Computed values

Task: estimate the r2SCAN+rVV10 result for sperrylite (PtAs₂).
Answer: bulk modulus 159 GPa
When it is measured, the bulk modulus is 224 GPa (cubic pyrite, powder, synchrotron X-ray diffraction in diamond anvil cell).

Task: estimate the HSE06+D3 result for WPO₅F in P2₁/c.
Answer: energy of formation -2.2 eV per atom

Task: estimate the DFT (r2SCAN) result for Y₅AgSe₈ in C2/m.
Answer: net moment 0.0 μB per atom

Q: What does r2SCAN+rVV10 give for Cs₂CaSiTe₄ in I4̄2m?
A: The computed band gap is 2.0 eV.

Task: estimate the DFT (r2SCAN) result for Pb₂ZrO₆ in P4₂/mnm.
Answer: volume 14 Å³ per atom

Task: estimate the DFT (r2SCAN) result for La₄NiN₂ in Cmcm.
Answer: volume 22 Å³ per atom

Q: What does DFT (r2SCAN) give for the CsAlAs₂Se₅ (011) surface in P1?
A: The surface energy is 0.3 J/m².

Task: estimate the DFT (r2SCAN) result for Ni7Co2O9 in Fm-3m.
Answer: largest atomic moment 2.49 μB, magnetisation 0.00 T and lead of parallel spins over the best other order -158 meV per magnetic atom

Task: estimate the HSE06 with spin-orbit coupling where it matters, over all directions result for Sr3W2O9 in C2/c.
Answer: mean electron mass 1.36 electron masses

Q: What does DFT (r2SCAN) give for LiTbSe2 in R-3m (remark: 4f moments left out)?
A: The net moment is 0.0 μB per atom.

Q: What does r2SCAN+rVV10 give for Rh₂(SO₄)₃ in R3̄?
A: The energy of formation is -1.2 eV per atom.

Q: What does hybrid DFT (HSE06) give for LiMgMnV₆O₁₂ in Imma?
A: The volume is 11 Å³ per atom.

Q: What does DFT (r2SCAN) give for a single oxygen impurity atom in LaTiN₂ in Pmmn?
A: The heat of solution of O on N's site is -5.60 eV, the heat of solution of O on N's site at saturation is 0.93 eV and the change of volume by one atom of O on N's site is -1.5 Å³.

Task: estimate the r2SCAN+rVV10 result for NaAgNi₂V₂O₈ in P2₁/m.
Answer: bulk modulus 79 GPa

Task: estimate the r2SCAN+rVV10 result for SrSeO₃ in Pnma.
Answer: energy of formation -2.1 eV per atom
In the lab, SrSeO3 (phase not stated) shows a formation enthalpy of -250.4 kcal/mol (298 K).

Q: What does r2SCAN+rVV10 give for Ga3Al2O6(AsO4) in R-3?
A: The bulk modulus is 145 GPa.